DFT results

compound & space group & system & functional & remark & V/N [Å³ per atom] & experiment \\
\hline
MgCdZn4O6 & P3 & +1.5% biaxial strain in the (0001) plane & MACE-MPA-0 (machine-learned potential) & - & 13.2 & - \\
rhombohedral VB$_3$ & #166 & ε_[1-100] = +0.8%, uniaxial & PET-MAD-S 1.6 (machine-learned potential) & - & 7.8 & - \\
orthorhombic BaAu & #62 & - & r²SCAN & - & 33.4 & volume 32.83 Å³/atom (diffraction) \\
tetragonal TaCo$_4$Ge$_5$ & #123 & - & r²SCAN & - & 13.0 & - \\
1T'-TaTe$_2$ & #12 & -3% isotropic strain within the (100) plane & rev-vdW-DF2 & - & 25.5 & unstrained TaTe2 (C2/m): volume 26.32 Å³/atom (diffraction) \\
orthorhombic Ti$_2$MnPt$_2$CoAl$_2$ & #21 & chemically ordered, P-4m2 & r²SCAN & doubtful & 13.8 & - \\
rhombohedral Rh & #166 & under an applied pressure of 6 GPa & GFN1-xTB (tight binding) & - & 13.9 & Rh (Fm-3m) at ambient pressure: volume 13.75 Å³/atom (diffraction) \\
CrIr3 & Pm-3m & -0.75% uniaxial strain along [111] & TPSS & - & 13.7 & - \\